| Compound | Symmetry | Case | Functional | Remark | Highest-frequency Γ mode without LO–TO splitting [1/cm] | measured |
|---|---|---|---|---|---|---|
| Sc<sub>3</sub>AsS<sub>2</sub>Se<sub>4</sub> | #8 | - | rVV10 | without LO-TO splitting | 305 | - |
| Sc<sub>3</sub>Pb | #194 | - | HISS | without LO-TO splitting | 239 | - |
| CaHgO2 | R-3m | - | r2SCAN | without LO-TO splitting | 665 | - |
| Na<sub>3</sub>HgF<sub>6</sub> | #146 | - | PBEsol | without LO-TO splitting | 401 | - |
| Pb4HgSe2Te3 | R3m | - | LDA | without LO-TO splitting | 135 | - |
| Au<sub>2</sub>ZnSiTe<sub>4</sub> | #82 | - | PBEsol | without LO-TO splitting | 322 | - |
| Sr<sub>4</sub>TiSnO<sub>8</sub> | #12 | - | r2SCAN | without LO-TO splitting | 813 | - |
| MoPt | #51 | -2.4% biaxial strain in the (010) plane, other dimensions held | SevenNet-l3i5 (machine-learned potential) | without LO-TO splitting | 219 | - |
| Ti2TaPb | P4/mmm | - | r2SCAN | without LO-TO splitting | 255 | - |
| HfSnSe4 | C2/m | - | r2SCAN+D3(BJ) | without LO-TO splitting | 236 | - |
| YNi<sub>2</sub>Cu<sub>4</sub> | #139 | - | SevenNet-l3i5 (machine-learned potential) | without LO-TO splitting | 277 | - |
| Ir<sub>3</sub>Cu | #123 | - | vdW-DF-C09 | without LO-TO splitting | 240 | - |
| WMoRu2 | P4/mmm | - | SOGGA | without LO-TO splitting | 226 | - |
| Mg<sub>2</sub>BN<sub>2</sub>Br | #15 | at 8 GPa | r2SCAN | without LO-TO splitting | 1835 | - |
| HfTiMoPd | #99 | - | PET-OMat-S (machine-learned potential) | without LO-TO splitting | 262 | - |
| CeCoGe3 | I4mm | - | PET-OMat-S (machine-learned potential) | without LO-TO splitting | 292 | - |
| CaAuZn2Ge | I4mm | - | HSE12s | without LO-TO splitting | 216 | - |
| YSbO<sub>4</sub> | #88 | - | r2SCAN | without LO-TO splitting | 734 | - |
| Ag6Al | C2/m | - | r2SCAN | without LO-TO splitting | 199 | - |
| Hg3CdSeTe3 | Pmm2 | - | optB88-vdW | without LO-TO splitting | 163 | - |
| eta-Ti<sub>3</sub>N<sub>2</sub> | - | at 15 GPa | GFN1-xTB (tight binding) | without LO-TO splitting | 461 | - |
| CuSiO<sub>3</sub> (copper metasilicate) | #51 | +1% biaxial strain in the (001) plane | HSE06+D3(BJ) | not the ground state; without LO-TO splitting | 1121 | - |
| Ga2AlP2As | P-3m1 | - | HSE06 | without LO-TO splitting | 294 | - |
| ordered Ta<sub>0.5</sub>Nb<sub>0.5</sub>W<sub>2</sub> | #35 | - | MACE-MPA-0 (machine-learned potential) | without LO-TO splitting | 195 | - |
| B2 cobalt monosilicide | - | +0.5% uniaxial strain along [001] | HSE06 | without LO-TO splitting | 277 | unstrained CoSi (P213): highest zone-centre phonon = 420 cm⁻¹ (single crystal, infrared reflectivity) |
| D022 VNi<sub>3</sub> | - | -0.75% biaxial strain in the (001) plane | MEAM (force field) | without LO-TO splitting | 430 | - |
| Na<sub>3</sub>Sr<sub>3</sub>AsSb<sub>2</sub> | #189 | at 6 GPa | PET-OMat-S (machine-learned potential) | without LO-TO splitting | 237 | - |
| In<sub>4</sub>Sb<sub>3</sub>Bi | #38 | - | PET-MAD-S 1.6 (machine-learned potential) | without LO-TO splitting | 172 | - |
| SrAl<sub>2</sub>C<sub>2</sub> | #164 | - | PBEsol | without LO-TO splitting | 558 | - |
| α-vanadium pentoxide | - | +2.25% shear strain between [010] and [100] | PBEsol | without LO-TO splitting | 1032 | unstrained V2O5 (layered V2O5 (PDF 41-1426), Pmmn): highest zone-centre phonon = 996 cm⁻¹ (powder, operando Raman spectroscopy) |
| InTe (indium monotelluride) | #225 | -3% uniaxial strain along [111] | PBEsol | without LO-TO splitting | 93 | - |
| K<sub>2</sub>HgTe | #225 | - | r2SCAN | without LO-TO splitting | 114 | - |